Compound, Space group, Case, Theory, Average volume per atom [Å³/atom], experimental value
PbHfO2S, P4/mmm, at 6 GPa, optB86b-vdW, 16.5, -
WZ aluminum arsenide, -, -1% biaxial strain in the (10-10) plane, SevenNet-l3i5+D3(BJ) (machine-learned potential), 22.5, unstrained AlAs (F-43m): volume 22.67 Å³/atom (diffraction)
PbTi₂SnO₆, No. 155, -, CHGNet 0.3.0 (machine-learned potential), 12.4, -
In₃GaSe₄, No. 156, -1% biaxial strain in the (11-20) plane, PBE+D3(BJ), 27.8, -
WTi₃Si₄, No. 25, at 6 GPa, PBEsol, 14.0, -
InAgSn₂O₆, No. 121, -, PBE, 12.9, -
Ca3Ni2Ga7, R-3m, -, PBE, 18.6, -
TiPdGe, P-62m, -1% biaxial strain in the (0001) plane, PBE, 15.7, "unstrained TiPdGe (P-62m): volume 15.52 Å³/atom (293 K, diffraction)"